Calculated properties

With DFT (LDA), we obtain for Cs6OCl4 (No. 167) (ε_[0001] = +2%, uniaxial) a hole mass (harmonic mean over directions) of 5.016 m_e.
With vdW-DF-cx, we obtain for a free-standing 2D crystal of ordered WS1.5Se0.5 (+4% uniaxial strain along the shortest lattice vector) (remark: doubtful) an electron affinity of 3.9 eV.
With PET-MAD-S 1.6 (machine-learned potential), we obtain for Li5Sb (No. 155) (remark: without LO-TO splitting) a highest zone-center phonon frequency of 379 cm⁻¹.
Calculations on Al3AsSb2 (Imm2) with DFT-PBE yield a bulk modulus of 54 GPa.
With rVV10, we obtain for TaSi4C3Ge2 (No. 156) (at 0.5 GPa) a change in volume of -0.556 %.
Calculations on ordered Zr0.5Ti0.5O2 (No. 65) (-2% isotropic strain within the (001) plane) with DFT-r2SCAN yield a hole mass (harmonic mean over directions) of 1.853 m_e.
Calculations on YGa3 (No. 221) with DFT-PBE yield a density of 6.308 g/cm³, a mean distance to the nearest neighbour of 3.027 Å, a lattice constant a of 4.281 Å and a mean distance from the Ga site to its 12 nearest neighbours of 3.027 Å.
With SevenNet-0 (machine-learned potential), we obtain for MoWO6 (P4mm) (-2.4% biaxial strain in the (001) plane, other dimensions held) (remark: without LO-TO splitting) a highest zone-center phonon frequency of 1041 cm⁻¹.
With DFT-PBEsol, we obtain for Ti3VO8 (No. 12) (ε_[010] = +1.5%, uniaxial) a volume of 10 Å³ per atom.
With DFT-PBEsol, we obtain for Li7VAs4 (No. 15) a mean electron effective mass of 1.54 electron masses.
Calculations on YAlO3 (No. 167) with DFT-PBEsol yield an energy relative to the Pm-3m structure of -101.3 meV/atom.
Calculations on cubic LaCoO3 (No. 221) with PET-OMat-S (machine-learned potential) yield a volume of 11 Å³ per atom. Measurements on it find a volume of 11.15 Å³/atom (diffraction).
With PBE+D3, we obtain for Ga3PAsSb (P3m1) a formation energy of -0.3 eV per atom.
Calculations on cubic perovskite PbSnO3 with DFT (LDA) yield a volume of 13 Å³ per atom. As measured, PbSnO3 (Fd-3m) has a volume of 15.39 Å³/atom (diffraction).
With DFT-PBEsol, we obtain for CuSO4 (No. 31) a density of states within about 0.4 eV of the Fermi level of 0.321 states/eV per atom, a spin polarisation near the Fermi level of -18.31 % and a largest spin moment on one atom of 0.390 μB. Experiment gives CuSO4 (Pnma) an ordered moment of 0.83 μB (for Cu, 4.2 K).
Calculations on orthorhombic Ag2SO4 (Fddd) with SevenNet-0+D3(BJ) (machine-learned potential) yield a volume of 14 Å³ per atom. As measured, it has a volume of 13.40 Å³/atom (diffraction).
With PET-OMat-S (machine-learned potential), we obtain for Mo2PtAg (No. 25) (ε_[010] = -3.6%, uniaxial) a volume of 16 Å³ per atom.
Calculations on Nb2MoN3 (No. 187) (constrained to the W2MoN3 lattice) with DFT-PBEsol yield a density of states within about 0.2 eV of the Fermi level of 0.353 states/eV per atom, a Drude plasma energy (mean over directions) of 4.384 eV, a Drude plasma energy (in the basal plane) of 4.504 eV, a Drude plasma energy (along c) of 4.132 eV, a resistivity times mean free path, ρλ (mean over directions) of 12.41 10⁻¹⁶ Ω m² and a resistivity times mean free path, ρλ (in the basal plane) of 11.64 10⁻¹⁶ Ω m².
With DFT-PBEsol, we obtain for ordered TiSi0.5Ge0.5 (No. 47) (shear strain of +1.5% between the [010] and [001] directions) a density of states within about 0.2 eV of the Fermi level of 0.574 states/eV per atom, an energy relative to the unstrained cell of -0.327 meV/atom and a shear stress of -0.406 GPa.
Calculations on ordered Hf0.75Ti0.25O2 (No. 111) (constrained to the Hf3ZrO8 lattice) with GW (G0W0 from PBE) yield a computed smallest direct gap of 5.433 eV.
Calculations on B1 HfC with DFT-PBEsol (remark: without LO-TO splitting) yield a highest zone-center phonon frequency of 452 cm⁻¹.
With Stillinger-Weber (force field), we obtain for CdHg4Se5 (I-4m2) a volume of 28 Å³ per atom.
With DFT-PBE, we obtain for PbCrO3 (No. 221) (remark: not the ground state) a bulk modulus of 178 GPa. Experiment gives it a bulk modulus of 59 GPa (cubic perovskite, low-pressure phase, 298 K, equation-of-state fit with pressure derivative fixed at 4, high-pressure XRD).
Calculations on SrBiCuO3 (No. 63) with DFT-PBEsol yield a mean electron effective mass of 0.43 electron masses.